Simulation summary

Calculations on GaAl4As5 (I-4) with MACE-MPA-0 (machine-learned potential) yield a GH of 34.89 GPa, a Hill-averaged Young's modulus of 91.49 GPa, a polycrystalline Poisson's ratio ν (Hill average) of 0.311, a Vickers hardness (empirical model) of 5.268 GPa, a speed of sound (longitudinal, polycrystalline) of 5.705 km/s and a polycrystalline transverse sound velocity of 2.987 km/s.
Calculations on HgSe (Pmmn) with DFT-PBEsol yield a GH of 8.34 GPa, a Hill-averaged Young's modulus of 22.94 GPa, a polycrystalline Poisson's ratio ν (Hill average) of 0.375, a speed of sound (longitudinal, polycrystalline) of 2.388 km/s, a polycrystalline transverse sound velocity of 1.067 km/s and an elastic Debye temperature θD of 113.3 K. In the lab, HgSe (F-43m) shows a shear modulus of 14.8 GPa (isotropic average of measured elastic constants), a Poisson's ratio of 0.361 (isotropic average of measured elastic constants) and a Debye temperature of 151 K (from elastic constants, 10 MHz pulse-echo elastic constants).
With PET-OMat-S (machine-learned potential), we obtain for ordered Hf₀.₂₅Ti₀.₇₅C (Pm-3m, cubic) a GH of 158.3 GPa, a Hill-averaged Young's modulus of 390.4 GPa, an elastic constant C11 of 478.8 GPa, an elastic constant C12 of 126.5 GPa, an elastic constant C44 of 147.3 GPa and a polycrystalline Poisson's ratio ν (Hill average) of 0.233.
Calculations on W₂BiAuO₈ (P-1, triclinic) with PET-MAD-S 1.6+D3(BJ) (machine-learned potential) yield a GH of 38.93 GPa, a Hill-averaged Young's modulus of 102.5 GPa, a polycrystalline Poisson's ratio ν (Hill average) of 0.317, a speed of sound (longitudinal, polycrystalline) of 3.994 km/s, a polycrystalline transverse sound velocity of 2.068 km/s and an elastic Debye temperature θD of 288.0 K.
Calculations on Ti3Ir2AgGaAl2 (Amm2) with SevenNet-l3i5 (machine-learned potential) yield a GH of 34.21 GPa, a Hill-averaged Young's modulus of 94.24 GPa, a polycrystalline Poisson's ratio ν (Hill average) of 0.377, a speed of sound (longitudinal, polycrystalline) of 4.430 km/s, a polycrystalline transverse sound velocity of 1.966 km/s and an elastic Debye temperature θD of 263.0 K.
Calculations on KRbAg2O4 (Amm2) with DFT-PBEsol yield a GH of 13.78 GPa, a Hill-averaged Young's modulus of 36.06 GPa, an ω_max(Γ) of the simulation cell of 589.8 cm-1, an energy of mixing ΔE_mix (reference states: RbAgO₂ and KAgO₂, both in space group Cmcm) of 4.533 meV/atom, a polycrystalline Poisson's ratio ν (Hill average) of 0.308 and a speed of sound (longitudinal, polycrystalline) of 3.441 km/s.
With PET-OMAD-S (machine-learned potential), we obtain for WGe₂ (I4/mmm, tetragonal) a GH of 138.8 GPa, a Hill-averaged Young's modulus of 333.7 GPa, an elastic constant C11 of 337.7 GPa, an elastic constant C12 of 118.0 GPa, an elastic constant C13 of 92.52 GPa and an elastic constant C33 of 401.8 GPa.
Calculations on Ag2CdSnSeS3 (Pm) with PET-OMAD-S (machine-learned potential) yield a GH of 10.37 GPa, a Hill-averaged Young's modulus of 29.18 GPa, an ω_max(Γ) of the simulation cell of 331.8 cm-1, an energy of mixing ΔE_mix (reference states: Ag₂CdSnS₄ and Ag₂CdSnSe₄, both in space group Pm) of 9.504 meV/atom, a polycrystalline Poisson's ratio ν (Hill average) of 0.406 and a speed of sound (longitudinal, polycrystalline) of 3.551 km/s.
With PET-OMat-S (machine-learned potential), we obtain for SnLa₂Te (R-3m, rhombohedral) a GH of 21.86 GPa, a Hill-averaged Young's modulus of 56.49 GPa, an elastic constant C11 of 73.05 GPa, an elastic constant C12 of 26.01 GPa, an elastic constant C13 of 37.30 GPa and an elastic constant C33 of 59.95 GPa.
Calculations on Cd5S4Te (I-4) with PET-OMat-S+D3(BJ) (machine-learned potential) yield a GH of 15.11 GPa, a Hill-averaged Young's modulus of 41.43 GPa, an elastic constant C11 of 70.10 GPa, an elastic constant C12 of 42.64 GPa, an elastic constant C13 of 47.97 GPa and an elastic constant C33 of 65.28 GPa.
Calculations on In₃WNb₂Hf₆ (Cmmm, orthorhombic) with PET-OMat-S (machine-learned potential) yield a GH of 49.46 GPa, a Hill-averaged Young's modulus of 129.4 GPa, a polycrystalline Poisson's ratio ν (Hill average) of 0.308, a speed of sound (longitudinal, polycrystalline) of 3.874 km/s, a polycrystalline transverse sound velocity of 2.042 km/s and an elastic Debye temperature θD of 247.1 K.
With DFT-r2SCAN, we obtain for InPdTi₆ (Pm-3, cubic) a GH of 56.29 GPa, a Hill-averaged Young's modulus of 147.4 GPa, an elastic constant C11 of 221.6 GPa, an elastic constant C12 of 82.62 GPa, an elastic constant C44 of 48.88 GPa and a polycrystalline Poisson's ratio ν (Hill average) of 0.309.